Computed values

Experiment gives PdCu (Pm-3m) at ambient pressure a volume of 13.34 Å³/atom (diffraction).
Q: What does DFT (PBEsol) give for CsCl-type PdCu (pressure: 8 GPa)?
A: The volume is 13 Å³/atom.

Q: What does GFN1-xTB (tight binding) give for V2TiSiC4 (space group P3m1, no. 156)?
A: The lowest optical phonon at the zone centre (negative if imaginary) is 76.00 cm⁻¹.

Q: What does HSE06 hybrid DFT give for K2Na2MgZn3P4 (space group Fmm2)?
A: The calculated band gap is 1.6 eV.

Task: estimate the DFT (PBEsol) result for intermetallic Ta2BeCo3 (space group R-3m, no. 166).
Answer: bulk modulus 250 GPa

Task: estimate the DFT (PBEsol) result for SrAg2S2 (space group I41/amd).
Answer: volume 23 Å³/atom

Q: What does vdW-DF3-opt2 give for Rb4TeSe (space group P4/mmm)?
A: The lowest optical phonon at the zone centre (negative if imaginary) is 50.76 cm⁻¹.

Task: estimate the r2SCAN meta-GGA result for ilmenite-type zinc metasilicate (space group R-3, no. 148) (remark: without LO-TO splitting).
Answer: top optical phonon 794 cm-1

Task: estimate the r2SCAN meta-GGA result for BaCdCO3F2 (space group P63/m, no. 176).
Answer: static permittivity 16